According to r2SCAN+D3(BJ), ordered Hf₀.₈Zr₀.₂Se₂ in C2/m, No. 12 has a volume of 25.2 Å³ per atom. According to DFT-PBEsol, a (10-10)-oriented Co1 Pt5 surface in P-62m, No. 189 (12.3 Å film) has a net magnetic moment of 0.63 μB per atom. According to SevenNet-l3i5 (machine-learned potential), a neutral Cd-on-Mg antisite in Mg3CdSe4 in P-43m (32-atom cell, from the pure elements) has a formation energy of 1.27 eV. According to r2SCAN+D3(BJ)-ATM, ordered Sr₂.₅Ca₀.₅Zn₂ in P4/mmm, No. 123 has a density of states within about 0.2 eV of the Fermi level of 0.787 states/eV per atom. According to SevenNet-l3i5 (machine-learned potential), As1 O1 P1 Th2 in P2/m, No. 10 has a formation energy of -1.93 eV per atom. At the DFT-r2SCAN level, P-site Sn (Sn_P) in N12 P6 S1 Zn4 in I-43m, No. 217 (1 in 12) shows a net spin moment of the cell of 1 μB and a largest spin moment on one atom of 0.068 μB. At the r2SCAN+rVV10 level, Sc-site Cd (Cd_Sc) in O4 Sc2 Sr1 in Fd-3m, No. 227 (1 in 8) shows a substitution energy of 8.18 eV. According to DD-r2SCANH, Ta substituting for Mg in post-perovskite MgGeO3 in Cmcm (1 in 6) (remark: doubtful: a hybrid seldom loses a moment, so this one has probably kept a false state from its start) has a theoretical widest gap near the Fermi level of 1.714 eV, a theoretical gap between filled and empty levels of 0.000 eV, a net spin moment of the cell of 0.000 μB and a largest spin moment on one atom of 0.000 μB. Experimentally, undoped MgGeO3 (Pbca) has an optical gap of 5.68 eV (polycrystal, 295 K, diffuse reflectance). According to BEEF-vdW, the neutral Al vacancy (V_Al) (site 1 of 3) in Ag3 Al4 Ba2 Zn1 in P-4m2, No. 115 (30-atom cell) has a density of states within about 0.4 eV of the Fermi level of 0.609 states/eV per atom. According to DFT-HSE06, a (0 1 0)-oriented Li3 O4 Os1 surface in C2/m, No. 12 (7.2 Å film) (remark: not the ground state) has a net magnetic moment of 0.14 μB per atom. According to HSEsol, YbBi2O4I in P4/mmm has a density of states within about 0.4 eV of the Fermi level of 0.432 states/eV per atom. According to DFT-PBEsol, a neutral I antisite on the Br site (I_Br) in Br1 H4 I1 Li2 O2 in Pmm2, No. 25 (40-atom cell) has a theoretical widest gap near the Fermi level of 3.770 eV and a theoretical gap between filled and empty levels of 3.770 eV. According to DFT-HSE06, a (1 1 0)-oriented Heusler HfNi₂Al surface in Fm-3m, No. 225 (4.3 Å film) (remark: doubtful: it includes the strain energy of another functional's geometry) has a surface energy of 1.81 J/m². At the DFT-r2SCAN level, NaCl-type MnN (remark: not the ground state) shows a density of states within about 0.4 eV of the Fermi level of 0.393 states/eV per atom, a spin polarisation near the Fermi level of 42.87 % and a largest spin moment on one atom of 3.472 μB. In the lab, MnN (theta-MnN, tetragonally distorted NaCl type, I4/mmm) shows an ordered moment of 3.3 μB (for Mn, 300 K, neutron powder diffraction). At the DFT (LDA) level, a nanosheet of Te8 V1 Zr3 in R-3m, No. 166 (1 layer) (remark: doubtful: it includes the strain energy of another functional's geometry) shows a formation energy of -0.62 eV per atom. According to HSE12s+SOC, the (110) surface of TiNi2Sn in Fm-3m (8.5 Å film) has a work function of 4.41 eV. According to DFT-PBEsol, a (1 0 0)-oriented Br6 Na3 V1 surface in C2, No. 5 (13.4 Å film) has a surface energy of 0.19 J/m². At the HSE12 level, a (110) thin film of Ir1 W1 (about 8 Å thick ({100} on the underlying cubic axes), with Pt for the outermost Ir) shows a theoretical band gap of 0.00 eV. At the PBEsol+DMFT level, the (10-10) surface of Ta2Fe3Co in P63/mmc (4.1 Å film) shows a largest lasting moment of a d shell in the paramagnet of 2.039 μB, a largest instantaneous moment of a d shell of 2.478 μB and a mass enhancement of the quasiparticles of 3.556. At the DFT-PBEsol level, Hf4ZrC2N3 in I4mm shows a lowest optical phonon at the zone centre (negative if imaginary) of 91.17 cm⁻¹. According to SG4, a (10-10)-oriented Ga1 Hf1 Ni1 surface in P-62m, No. 189 (11.8 Å film) has a density of states within about 0.2 eV of the Fermi level of 0.590 states/eV per atom. At the PET-OMat-S+D3(BJ) (machine-learned potential) level, Pt-site Al (Al_Pt) (next to 6 S) in a sheet of Pt3 S5 Se1 (1 in 9) shows a substitution energy of -1.55 eV. At the DFT-PBEsol level, Ag2 Cu3 Hg2 Pt1 in Pmmm, No. 47 (remark: doubtful: the cell and its end members may not have kept one structure) shows an energy of mixing from PtHg4Cu3 and PtAg4Cu3 in the Pmmm structure of -27.27 meV/atom. At the DFT (LDA) level, Sc1 Zn2 Zr1 in Fm-3m, No. 225 (remark: without LO-TO splitting) shows a highest zone-center phonon frequency of 238 cm⁻¹.